{"compound": "Ca2Pt2Cd", "system": "(010)-oriented film, roughly 9 Å in thickness, outermost Pt sites occupied by Au", "method": "mBEEF", "remark": "doubtful", "density of states within about 0.2 eV of the Fermi level [states/eV per atom]": 0.448}
{"compound": "tetragonal Sr3CaAg4", "space_group": "P4/mmm", "system": "neutral strontium-site vacancy (site 1 of 3), 32-atom supercell", "method": "r2SCAN+SOC", "density of states within about 0.4 eV of the Fermi level [states/eV per atom]": 0.671}
{"compound": "hexagonal BaGa", "space_group": "P63/mmc", "system": "neutral gallium-site vacancy, 24-atom supercell, Ba-rich conditions", "method": "SCAN", "remark": "doubtful: it includes the strain energy of another functional's geometry", "defect formation energy [eV]": 0.06}
{"compound": "tetragonal CuInSn", "space_group": "P4/nmm", "method": "OFR2", "density of states within about 0.4 eV of the Fermi level [states/eV per atom]": 0.378}
{"compound": "tetragonal Sr2MgAu3Ga4", "space_group": "P-4m2", "system": "neutral magnesium self-interstitial, 30-atom supercell", "method": "DFT (r2SCAN)", "density of states within about 0.4 eV of the Fermi level [states/eV per atom]": 0.431}
{"compound": "Ti3Ni2Au3", "space_group": "P-62m", "system": "Hf substituting for Ti, 1 in 9", "method": "DFT (PBEsol)", "substitution energy [eV]": -0.30}
{"compound": "tetragonal ScTe(110)", "space_group": "P4/nmm", "system": "thickness t = 14.1 Å", "method": "DFT (PBEsol)", "work function [eV]": 3.46}
{"compound": "rhombohedral GaGeSe", "space_group": "R-3m", "system": "atomically thin sheet, 1 ML", "method": "rVV10", "electron affinity [eV]": 4.87}
{"compound": "monoclinic Pd6ZnIn5", "space_group": "C2/m", "method": "DFT (PBEsol)", "remark": "doubtful: it relaxed to a cell whose proportions differ from the given one's by over 8%", "density of states within about 0.4 eV of the Fermi level [states/eV per atom]": 0.343, "shear modulus (Hill average) [GPa]": 34.45, "Young's modulus (Hill average) [GPa]": 95.61, "Poisson's ratio (Hill average)": 0.388, "longitudinal speed of sound in a polycrystal [km/s]": 4.194, "transverse speed of sound in a polycrystal [km/s]": 1.797}
{"compound": "orthorhombic BaNb2O6", "space_group": "Pbam", "method": "r2SCAN+rVV10", "energy of formation [eV per atom]": -3.17}
{"compound": "cubic K2NiF6", "space_group": "Fm-3m", "method": "DFT (r2SCAN)", "energy of formation [eV per atom]": -2.50, "measured": "formation enthalpy -1963 kJ/mol (at 298 K, by solution calorimetry)"}
{"compound": "tetragonal TaMo8", "space_group": "I4/mmm", "method": "DFT (PBEsol)", "lowest optical phonon at the zone centre (negative if imaginary) [cm⁻¹]": 127.0}
{"compound": "orthorhombic GdRhSi(110)", "space_group": "Pnma", "system": "thickness t = 7.3 Å", "method": "DFT (r2SCAN)", "remark": "doubtful: it includes the strain energy of another functional's geometry", "surface energy [J/m²]": 1.76}
{"compound": "rhombohedral HfSn2Se6", "space_group": "R-3", "method": "r2SCAN+D3(BJ)", "volume [Å³ per atom]": 26.4}
{"compound": "tetragonal Ru4CuAl5(110)", "space_group": "P4/m", "system": "thickness t = 9.3 Å", "method": "r2SCAN+SOC", "density of states within about 0.2 eV of the Fermi level [states/eV per atom]": 0.588}
{"compound": "monoclinic W2S3Te", "space_group": "C2/m", "system": "atomically thin sheet, 1 ML", "method": "HSE06+D3(BJ)", "remark": "doubtful", "ionization potential [eV]": 6.21}
{"compound": "rhombohedral Mg4YCu2", "space_group": "R-3m", "method": "DFT (r2SCAN)", "energy of formation [eV per atom]": -0.09}
{"compound": "rhombohedral Ca2LaAl9", "space_group": "R-3m", "method": "r2SCAN+SOC", "density of states within about 0.4 eV of the Fermi level [states/eV per atom]": 0.414}
{"compound": "monoclinic Ti2Nb3N5(001)", "space_group": "C2/m", "system": "thickness t = 14.5 Å", "method": "DFT (PBEsol)", "surface energy [J/m²]": 2.03}
{"compound": "tetragonal La3GeN", "space_group": "P4/mbm", "method": "r2SCAN-L", "remark": "doubtful: it includes the strain energy of another functional's geometry", "energy of formation [eV per atom]": -1.02}
{"compound": "PdCuZnAl", "space_group": "P4mm", "system": "neutral Cu vacancy, 32-atom cell, from the pure elements", "method": "DFT (r2SCAN)", "defect formation energy [eV]": 0.58}
{"compound": "orthorhombic HfRhAs", "space_group": "Pnma", "system": "neutral arsenic-site vacancy, 24-atom supercell, elemental reference states", "method": "AM05", "remark": "doubtful: it includes the strain energy of another functional's geometry", "defect formation energy [eV]": 3.69}
{"compound": "Hf3WC4", "space_group": "C2/m", "system": "(010) surface, 6.4 Å film", "method": "DFT (r2SCAN)", "work function [eV]": 3.68}
{"compound": "triclinic Sr6Al3GaAs8", "space_group": "P1", "method": "PET-OMAD-S+D3(BJ) (machine-learned potential)", "volume [Å³ per atom]": 25.2}